Calculations on hcp hafnium in #194 (+0.5% biaxial strain in the (10-10) plane) with PET-MAD-S 1.6 (machine-learned potential) yield a volume of 22.7 Å³/atom. Experiment gives unstrained Hf (P63/mmc) a volume of 22.35 Å³/atom (diffraction).

Calculations on KGaSn in #194 with PET-MAD-S 1.6+D3(BJ) (machine-learned potential) yield an elastic constant C44 of 13.16 GPa, a Poisson's ratio (Hill average) of 0.204, a longitudinal speed of sound in a polycrystal of 3.639 km/s, a transverse speed of sound in a polycrystal of 2.219 km/s and an elastic Debye temperature of 230.4 K.

With PET-OMat-S (machine-learned potential), we obtain for NaAlSnTe$_{4}$ in #82 a shear modulus (Hill average) of 7.26 GPa, a Young's modulus (Hill average) of 18.64 GPa, an elastic constant C11 of 24.94 GPa, an elastic constant C12 of 6.58 GPa, an elastic constant C13 of 12.30 GPa and an elastic constant C33 of 16.98 GPa.

With LDA, we obtain for ordered Cd$_{0.4}$Zn$_{0.6}$S$_{0.6}$Se$_{0.4}$ in #160 an energy of formation of -0.67 eV/atom.

With LDA, we obtain for BiSbTe$_{3}$ in #10 a volume of 31.9 Å³/atom.

Calculations on calcium peroxide (CaO$_{2}$) in #15 with r2SCAN+D4 yield a lowest optical phonon at the zone centre (negative if imaginary) of 171.0 cm⁻¹, a mean electronic relative permittivity of 3.212 and a long-wavelength refractive index (mean over directions) of 1.792. When CaO2 (tetragonal, I4/mmm) is measured, the refractive index is 1.895 (at 589 nm).

Calculations on ordered Mo$_{0.5}$W$_{0.5}$Si$_{2}$ in #65 with PET-MAD-S 1.6 (machine-learned potential) yield a shear modulus (Hill average) of 175.7 GPa, a Young's modulus (Hill average) of 406.6 GPa, a Poisson's ratio (Hill average) of 0.157, a longitudinal speed of sound in a polycrystal of 7.272 km/s, a transverse speed of sound in a polycrystal of 4.639 km/s and an elastic Debye temperature of 640.9 K.

With r²SCAN, we obtain for Ag2ZnGeSe4 in I-42m a density of 5.596 g/cm³, a mean distance to the nearest neighbour of 2.465 Å, a lattice constant a of 5.628 Å, a lattice constant c of 12.55 Å and a mean distance from the Ag site to its 4 nearest neighbours of 2.635 Å.

Calculations on InGa$_{2}$PAs$_{2}$ in #8 with r²SCAN yield a volume of 23.6 Å³/atom.

With PBEsol, we obtain for MgHg$_{2}$O$_{3}$ in #71 a volume of 12.9 Å³/atom.

With HSE06+D3(BJ), we obtain for ordered Hf$_{0.75}$Zr$_{0.25}$S$_{2}$ in #164 a calculated smallest direct gap of 1.628 eV.

Calculations on ZnPdP in #216 with r²SCAN yield a density of 7.141 g/cm³, a mean distance to the nearest neighbour of 2.483 Å, a lattice constant a of 5.735 Å and a mean distance from the Zn site to its 4 nearest neighbours of 2.483 Å.

With HSE06, we obtain for bismuth oxyselenide (Bi$_{2}$O$_{2}$Se) in #139 (+2.4% shear strain between [100] and [001]) a calculated band gap of 1.11 eV.

With r²SCAN, we obtain for Zr$_{4}$AgGa in #97 (-1.6% uniaxial strain along [100]) a lattice constant c of 5.226 Å, a density of 7.250 g/cm³, a mean distance to the nearest neighbour of 2.817 Å, a shortest distance from Ag to its first shell of neighbours of 2.613 Å, a longest distance from Ag to its first shell of neighbours of 2.936 Å and a mean transverse strain of 0.629 %.

Calculations on K$_{2}$PF$_{5}$ in #107 with PBEsol yield a lowest optical phonon at the zone centre (negative if imaginary) of 63.53 cm⁻¹, a mean electronic relative permittivity of 2.177, a long-wavelength refractive index (mean over directions) of 1.475 and a birefringence (extraordinary less ordinary index) of -0.047.

Calculations on Zn4S2SeTe in Amm2 with PBEsol yield an energy of formation of -0.64 eV/atom.